Cu11NaO16P4 [Cm, no. 8], spin polarisation off by r2SCANh → heat of formation -1.4 eV per atom
L10 PdZn [P4/mmm] by r2SCAN → heat of formation -0.6 eV per atom
Sc2ZrAg [P4/mmm] by r2SCAN → heat of formation -0.1 eV per atom
Li4Fe3Cr3Sb2O16 [Cm] by r2SCAN → heat of formation -2.0 eV per atom
Cd4MgTe5 [I-4, no. 82] by r2SCAN+rVV10 → heat of formation -0.6 eV per atom
Bi3Nb12O36Y [Cm, no. 8] by r2SCANh → heat of formation -2.7 eV per atom
Hf2Mn3Ta [Pbcm, no. 57] by r2SCAN+rVV10 → heat of formation -0.1 eV per atom
AgCuGeTe4Zn [I-4, no. 82] by r2SCANh → heat of formation -0.3 eV per atom
NiAs-type PbPt by r2SCAN → heat of formation -0.3 eV per atom [experiment: formation enthalpy -69.39 kJ/mol (high-temperature direct synthesis calorimetry)]
InTe [P6_3/mmc, no. 194] by HSE06+D3 → heat of formation -0.4 eV per atom [experiment: InTe (I4/mcm): formation enthalpy -71.2 kJ/mol (298.15 K, direct synthesis in a calorimetric bomb)]
Co2Th5 [C2/c, no. 15] by r2SCAN → heat of formation -0.1 eV per atom
CuRh2Zn3 [Cmmm, no. 65] by r2SCAN → heat of formation -0.4 eV per atom
C2Ca11N10 [P4_2/mnm, no. 136] by r2SCAN → heat of formation -1.0 eV per atom
Br4CaCs2 [I4/mmm, no. 139] by r2SCAN → heat of formation -2.2 eV per atom
O32Se7Te8Zr [P1, no. 1], spin polarisation off by r2SCANh → heat of formation -1.0 eV per atom
Co3FeNi3 [R3m, no. 160] by r2SCAN → heat of formation 0.0 eV per atom
Ba15CuSn8Te24 [P1, no. 1] by HSEsol → heat of formation -1.3 eV per atom
Ca3Cu2Sn2P4 [P-3m1] by r2SCAN+rVV10 → heat of formation -0.8 eV per atom
InMo3Se3 [P6_3/m, no. 176] by r2SCANh → heat of formation -0.5 eV per atom
Cu8Ga7IrO16 [P1, no. 1] by r2SCAN → heat of formation -1.2 eV per atom
B6GdNi12 [R-3m, no. 166] by r2SCAN → heat of formation -0.4 eV per atom
InLa4Te3 [I4/mmm, no. 139] by r2SCAN+rVV10 → heat of formation -1.6 eV per atom
AsGa3Se2Te [Cm, no. 8] by r2SCAN+rVV10 → heat of formation -0.5 eV per atom
F5Sr2 [C2/m, no. 12] by r2SCAN → heat of formation -3.6 eV per atom